Calculated properties

Measurements on AgCl (Fm-3m) find a volume of 21.33 Å³/atom (diffraction). Within GFN1-xTB (tight binding), AgCl [P63mc] is found to have a volume of 27.7 Å³/atom.
delafossite copper indium oxide [R-3m, no. 166] was studied in PBE, where its calculated smallest direct gap equals 0.759 eV.